First-principles data

| compound | space group | case | observed | method | remark | result |
|---|---|---|---|---|---|---|
| CoPdNi | P3m1 | - | - | EAM (force field) | - | lowest optical phonon at the zone centre (negative if imaginary) 87.43 cm⁻¹ |
| SbI3 | P63 | -1.2% uniaxial strain along [11-20] | unstrained SbI3 (R-3): volume = 42.20 Å³/atom (diffraction) | r2SCAN+D3(BJ) | - | volume 43 Å³/atom |
| MnCo3 | R-3m, no. 166 | -1% isotropic strain within the (0001) plane | - | PBEsol | - | strain normal to the (0001) plane 0.643 % |
| ZrSn2S6 | C2/m, no. 12 | -2.25% isotropic strain within the (001) plane | - | rev-vdW-DF2 | - | volume 22 Å³/atom |
| W4S3Se4Te | P3m1, no. 156 | at 0.5 GPa | - | HSE06@PBE | - | calculated smallest direct gap 1.176 eV |
| Cs4CrPtF12 | R-3m, no. 166 | - | - | PBE | - | density 4.251 g/cm³; mean distance to the nearest neighbour 2.212 Å; lattice constant a 6.526 Å; lattice constant c 31.98 Å; mean distance from the Cs site to its 12 nearest neighbours 3.288 Å |
| HfMoN2 | P-6m2 | +1.2% biaxial strain in the (11-20) plane | - | PBE | - | lattice constant a 3.003 Å; lattice constant c 11.62 Å; density 11.19 g/cm³; mean distance to the nearest neighbour 2.246 Å; shortest distance from Hf to its first shell of neighbours 2.274 Å; longest distance from Hf to its first shell of neighbours 2.287 Å |
| Mg2Cd3ZnTe6 | C222, no. 21 | uniaxial [100] strain of +0.5% | - | PBE | - | volume 34 Å³/atom |
| Co10B4CTe | I422, no. 97 | - | - | MACE-MPA-0 (machine-learned potential) | - | elastic constant C44 63.22 GPa |
| SrCaFeNbO6 | F-43m, no. 216 | at 5 GPa | - | PET-OMat-S (machine-learned potential) | - | volume 12 Å³/atom |
| β-InSe | - | -3% isotropic strain within the (0001) plane | - | LDA | - | lowest optical phonon at the zone centre (negative if imaginary) 16.90 cm⁻¹ |
| Li8VO6 | R-3, no. 148 | -1% isotropic strain within the (0001) plane | - | SCAN | - | net moment 0.1 μB/atom |
| NiTe | - | sheet | - | RPBE | - | calculated band gap 0.0 eV |
| GaPO4 | C2221 | - | - | LDA | - | hole mass (harmonic mean over directions) 3.422 m_e |
| Al3NP2 | P3m1, no. 156 | +1.5% isotropic strain within the (0001) plane | - | SevenNet-l3i5+D3(BJ) (machine-learned potential) | - | energy relative to the unstrained cell 3.745 meV/atom; mean in-plane stress, positive in tension 2.457 GPa |
| In2AlN3 | I-4m2, no. 119 | - | - | PBEsol+D3 | - | mean electron mass 0.07 m_e |
| HfW3S4O4 | Cmmm, no. 65 | - | - | MACE-MPA-0 (machine-learned potential) | doubtful: it relaxed to a cell whose proportions differ from the given one's by over 8% | volume 17 Å³/atom |
| ScRh6C2Se2 | Pm, no. 6 | +3% isotropic strain within the (010) plane | - | LAK | - | density of states within about 0.4 eV of the Fermi level 0.536 states/eV per atom |
| Mg2PtPb | P63/mmc, no. 194 | - | - | PBEsol | - | density of states within about 0.2 eV of the Fermi level 0.198 states/eV per atom |
| ScPb2TaO6 | Pmm2, no. 25 | uniaxial [001] strain of +2% | - | PBE | - | lattice constant a 4.027 Å; lattice constant b 8.156 Å; lattice constant c 4.366 Å; density 8.526 g/cm³; mean distance to the nearest neighbour 2.055 Å; shortest distance from Sc to its first shell of neighbours 2.004 Å |
| Al2S3 | Cc, no. 9 | at the lattice parameters of Al2Se3 | unstrained Al2S3 (P61): band gap = 4.1 eV | vdW-DF-cx | - | calculated smallest direct gap 2.626 eV |
| α-SnSe | - | - | smallest direct gap = 1.06 eV (orthorhombic layered, single crystal, 300 K, spectroscopic ellipsometry) | HSE06@PBE | doubtful: the k-points may have missed a band edge, or a crossing of bands | calculated smallest direct gap 1.248 eV |
| Mg2ZnO3 | P-3m1, no. 164 | -1% isotropic strain within the (11-20) plane | - | HSE06@PBE | - | calculated smallest direct gap 5.194 eV |
| InTe | - | 2D form, isotropic in-plane strain of +2% | - | PBE0@PBE | - | ionization energy 6.0 eV |